At the r2SCAN meta-GGA level, B2 FeSi shows an a-axis length of 2.726 Å, a theoretical density of 6.877 g/cm3, a mean nearest-neighbour distance of 2.361 Å, a d$_{min}$(Si–first shell) of 2.361 Å and a longest Si–X distance (X = first-shell neighbor) of 2.361 Å. Measurements on FeSi (Pm-3m) find a = 2.77 Å (film, X-ray diffraction). Measurements on FeSi (cubic, P213) find a density of 6.1 g/cm³ (298 K).